Calculated properties

Formula; Space group; Method; Result; expt.
monoclinic ZrO2; P21/c; PET-MAD-S 1.6 (machine-learned potential); average volume per atom 11.8 Å^3/atom; volume = 11.88 Å³/atom (diffraction)
CdMnSb2S2; Pm, #6; SCAN; "near-Fermi-level density of states (DOS, window half-width ≈ 0.2 eV) 0.387 states/eV per atom; electron spin polarization in an energy window around E_F -12.63 %; maximum atom-resolved spin moment 3.050 Bohr magnetons"; -